Crystal & Symmetry & experimental value & Functional & Result \\
\hline
body-centered cubic Mo & - & plasma energy = 5.78 eV (from infrared Drude fit, optical); Mo (Im-3m): product of resistivity and mean free path = 6.2 10⁻¹⁶ Ω m² (film, 295 K, by Fuchs' model, Fuchs-Sondheimer fit of resistivity against thickness) & DFT-LDA & near-Fermi-level density of states (DOS, window half-width ≈ 0.2 eV) 0.624 states/eV per atom; average band velocity magnitude at E$_F$ 8.144 10⁵ m/s; orientationally averaged unscreened plasma frequency 9.100 eV; mean ρ$_0$ × λ over crystal directions 5.634 10⁻¹⁶ Ω m² \\
orthorhombic AlSc$_2$BiN$_4$ & Pmmm & - & r2SCAN meta-GGA & lowest ω$_{opt}$(Γ) (< 0 if imaginary) -235.6 cm-1 \\